First-principles data

DFT (PBEsol) run on Cd5MgSSe5 (P3m1, trigonal) finished: stiffness matrix element C13 = 38.26 GPa, stiffness matrix element C33 = 82.08 GPa, stiffness matrix element C44 = 13.04 GPa, median optical transition energy E_med = 4.708 eV, Hill-averaged Poisson ratio = 0.369, polycrystalline P-wave velocity = 3.755 km/s
DFT (r2SCAN) run on CsOsF6 (R-3m) (remark: doubtful) finished: harmonic mean of the directional hole effective masses = 8.296 m₀
DFT (r2SCAN) run on Ba2HgMoO6 (Fm-3m, cubic) finished: strong-absorption onset (α = 10 μm⁻¹) = 3.548 eV, R at 589 nm = 19.75 %, refractive index n (λ = 589 nm) = 2.600, k (589 nm) = 0.000, refractive index n (λ = 193 nm) = 2.087, k (193 nm) = 0.800
DFT (r2SCAN) run on In5N2Sb3 (Imm2, orthorhombic), uniaxial strain ε = +1.6% along [010] finished: mean atomic volume = 23.7 Å³/atom
rSCAN run on L12 CrPt3 finished: mean atomic volume = 14.8 Å³/atom; vs experimental value: volume = 14.52 Å³/atom (diffraction)
HSEsol run on ScAuSn (P63/mmc) finished: D(E) averaged from about 0.2 eV below to about 0.2 eV above E_F = 0.315 states/eV per atom
r2SCAN+D3(BJ) run on C4H12AuN2O6 (C2/c, monoclinic), fixed C4H12CuN2O6 cell (remark: without LO-TO splitting) finished: top zone-centre optical mode = 3444 1/cm
WC run on Ni2Pd4Cu3In3 (P3m1, trigonal) finished: D(E) averaged from about 0.4 eV below to about 0.4 eV above E_F = 0.575 states/eV per atom